DFT results

AlN [P42/mnm, tetragonal], -3% uniaxial strain along [110] / SCAN / theoretical smallest valence-to-conduction band gap at the same k-point 4.561 eV; vs measured: AlN (F-43m): smallest direct gap = 5.93 eV (film, spectroscopic ellipsometry)
Be2Hg4TeSe5 [Cm] / PBEsol / cell volume per atom 25 A^3/atom
Al2PdFe [P4/mmm, tetragonal] / PBEsol / electronic density of states near the Fermi level (within about 0.2 eV) 0.292 states/eV per atom / average electron speed at the Fermi level 4.750 10⁵ m/s / modulus of rigidity (Hill average) 102.2 GPa / VRH Young's modulus 258.6 GPa / C11 293.6 GPa / C12 133.1 GPa
SmCu2Ge2 [I4/mmm] / PBEsol+SOC (remark: not the ground state) / electronic density of states near the Fermi level (within about 0.2 eV) 1.949 states/eV per atom / maximum atom-resolved spin moment 5.322 μB / maximum absolute m_orb over all atomic sites 1.942 μB
Sc3Pd2Al3Si [P-62m] / r²SCAN / cell volume per atom 18 A^3/atom
ordered AuGa0.5Al0.5O2 [P-6m2, hexagonal] / r2SCAN+D4 / hole conductivity effective mass (directional harmonic mean) 0.570 mₑ
C49 ZrSi2, at 9 GPa / r²SCAN / cell volume per atom 16 A^3/atom; vs measured: ZrSi2 (Cmcm) at ambient pressure: volume = 16.71 Å³/atom (diffraction)
SnWS2Se2 [R3m, rhombohedral] / LDA / electronic density of states near the Fermi level (within about 0.2 eV) 0.330 states/eV per atom